First-principles data

Within r2SCAN+rVV10//rev-vdW-DF2, Ti3P (P4_2/n, #86) (remark: only collinear orders in a small cell were searched) is found to have a total magnetic moment per formula unit of 0.00 Bohr magnetons and a maximum atomic magnetic moment μ_max of 0.36 Bohr magnetons.
As measured, CoF2 (P42/mnm) has an ordered moment of 2.57 μB (for Co, at a low temperature). Within optB88-vdW//rev-vdW-DF2, CoF2 (P42/mnm) (remark: open d shells are described poorly without a U; only collinear orders in a small cell were searched) is found to have a total magnetic moment per formula unit of 0.00 Bohr magnetons and a maximum atomic magnetic moment μ_max of 2.62 Bohr magnetons.
VCl2 (C2/m) was studied in RPBE//rev-vdW-DF2 (remark: open d shells are described poorly without a U; only collinear orders in a small cell were searched), where its total magnetic moment per formula unit equals 0.00 Bohr magnetons and its maximum atomic magnetic moment μ_max equals 2.53 Bohr magnetons.